Computed values

Calculations on Sc2Fe3Ru in P6_3/mmc, hexagonal with r2SCAN yield a volume of 15.1 Å³/atom.
Calculations on Ni(BrO4)2·6H2O in P-3, trigonal with r²SCAN+rVV10 yield a volume of 8.9 Å³/atom. Experimentally, it has a volume of 10.04 Å³/atom (diffraction).
Calculations on ordered RuGe0.5Si0.5 in P4/mmm, tetragonal with r2SCAN yield a volume of 13.0 Å³/atom.
Calculations on ordered CuSe0.5S0.5 in I-42d, tetragonal with r2SCAN yield a volume of 18.6 Å³/atom.